Q: What does DFT-r2SCAN give for zincblende gallium mononitride in F$\bar{4}$3m, #216?
A: The V/N is 11.4 Å^3/atom.
Measurements on GaN (P63mc) find a volume of 11.52 Å³/atom (diffraction).

Q: What does DFT (LDA) give for GePbCSn in P-4m2?
A: The V/N is 21.6 Å^3/atom.

Q: What does DFT-HSE06 give for BaCu4As2 in Cmmm (+1.2% biaxial strain in the (100) plane)?
A: The V/N is 19.3 Å^3/atom.
In experiments on unstrained BaCu4As2 (R-3m), the volume is 18.09 Å³/atom (diffraction).

Q: What does DFT-r2SCAN give for ThAgLiCs$_{2}$O$_{4}$ in Cm, #8?
A: The V/N is 19.1 Å^3/atom.

Q: What does DFT-PBEsol give for AgBS$_{2}$ in I$\bar{4}$2d, #122?
A: The V/N is 15.7 Å^3/atom.

Q: What does HISS give for Heusler AlNi$_{2}$Hf?
A: The V/N is 13.7 Å^3/atom.

Q: What does DFT-PBEsol give for MgSrBaAs$_{2}$ in Cmc2$_{1}$, #36 (at 0.5 gigapascals)?
A: The V/N is 29.2 Å^3/atom.

Q: What does r²SCANh give for InZnAgSe$_{3}$ in Cm, #8?
A: The V/N is 26.1 Å^3/atom.

Task: estimate the PET-OMAD-S (machine-learned potential) result for pyrite-type palladium diselenide.
Answer: V/N 19.4 Å^3/atom
In experiments on PdSe2 (Pbca), the volume is 21.20 Å³/atom (diffraction).

Task: estimate the r²SCAN-L result for ε-Ti2N in P42/mnm (-1% biaxial strain in the (110) plane).
Answer: V/N 12.1 Å^3/atom
In the lab, unstrained Ti2N (P42/mnm) shows a volume of 12.37 Å³/atom (diffraction).

Q: What does HSE12s+SOC give for scandium disilicide in Cmcm, #63?
A: The V/N is 16.6 Å^3/atom.
As measured, ScSi2 (P6/mmm) has a volume of 15.02 Å³/atom (diffraction).

Task: estimate the DFT-PBEsol result for Ti$_{4}$TaHf in C2/m, #12.
Answer: V/N 17.6 Å^3/atom

Q: What does DFT-PBEsol give for BiPbCu in F$\bar{4}$3m, #216 (at 3 gigapascals)?
A: The V/N is 24.0 Å^3/atom.

Q: What does DFT-PBEsol give for ZnRbAs in P$\bar{6}$m2, #187?
A: The V/N is 27.8 Å^3/atom.

Task: estimate the SevenNet-l3i5 (machine-learned potential) result for Ba2MgIn3 in Cm (-1.5% biaxial strain in the (001) plane).
Answer: V/N 33.0 Å^3/atom

Q: What does DFT (LDA) give for BClBrI in P2$_{1}$/m, #11?
A: The V/N is 28.7 Å^3/atom.

Q: What does DFT-r2SCAN give for wolframite indium orthotantalate?
A: The V/N is 12.1 Å^3/atom.
Experiment gives it a volume of 11.98 Å³/atom (diffraction).

Task: estimate the DFT-PBEsol result for ScNaS$_{2}$ in P$\bar{3}$m1, #164.
Answer: V/N 19.9 Å^3/atom

Task: estimate the DFT-HSE06 result for Zn$_{3}$CdSeS$_{2}$Te in Cm, #8.
Answer: V/N 24.2 Å^3/atom

Task: estimate the PET-OMat-S (machine-learned potential) result for Er$_{3}$Sb$_{2}$Te in P$\bar{3}$m1, #164.
Answer: V/N 29.0 Å^3/atom

Task: estimate the DFT-r2SCAN result for TiGe in Cmcm, #63.
Answer: V/N 17.9 Å^3/atom

Task: estimate the DFT-HSE06 result for In$_{3}$Ge in I4/mmm, #139 (remark: doubtful: it relaxed to a cell whose proportions differ from the given one's by over 8%).
Answer: V/N 24.7 Å^3/atom

Task: estimate the PET-OMAD-S (machine-learned potential) result for scandium orthovanadate in P2/c, #13.
Answer: V/N 10.0 Å^3/atom
When ScVO4 (I41/amd) is measured, the volume is 11.72 Å³/atom (diffraction).

Q: What does DFT-r2SCAN give for NbPt4 in I4/m?
A: The V/N is 15.6 Å^3/atom.

Task: estimate the r²SCAN+rVV10 result for GaNi$_{2}$Cd in P4/mmm, #123.
Answer: V/N 13.1 Å^3/atom

Q: What does HISS give for InCo$_{2}$Zr in Immm, #71 (remark: doubtful)?
A: The V/N is 16.7 Å^3/atom.

Task: estimate the WC result for Y3Sc3CuSi2 in P-62m.
Answer: V/N 21.8 Å^3/atom

Task: estimate the DFT-r2SCAN result for Zn$_{2}$Cd$_{2}$S$_{3}$Se in Pmm2, #25.
Answer: V/N 23.1 Å^3/atom

Task: estimate the DFT-HSE06 result for SnAl$_{2}$In in Fm$\bar{3}$m, #225.
Answer: V/N 22.2 Å^3/atom

Task: estimate the rVV10 result for TiPb2S3Se3 in P3m1.
Answer: V/N 24.6 Å^3/atom

Task: estimate the rigid-ion Morse (force field) result for 9R-barium metasilicate (-3% [1$\bar{1}$00] uniaxial strain).
Answer: V/N 12.2 Å^3/atom

Task: estimate the rSCAN result for TaCsAs$_{2}$ in I$\bar{4}$2d, #122.
Answer: V/N 38.3 Å^3/atom